Benchmark for Li2PdO3 (C2/m)

Band gap. Calculations give 3.20 eV with HSE06 hybrid DFT, 4.15 eV with QSGW, 1.88 eV with r²SCAN+D3(BJ)-ATM, 1.41 eV with DFT (PBE), 1.64 eV with SOGGA11, 3.14 eV with G0W0 with spin-orbit coupling, 1.49 eV with DFT (PBEsol), 2.50 eV with PBEsol+DMFT, 3.39 eV with DD-r²SCANH with spin-orbit coupling, 2.99 eV with B1WC, 3.14 eV with GW (G₀W₀@r²SCAN), 1.85 eV with r2SCAN meta-GGA and 1.87 eV with r²SCAN+rVV10. Measurements give 2.29 eV (UV-vis diffuse reflectance).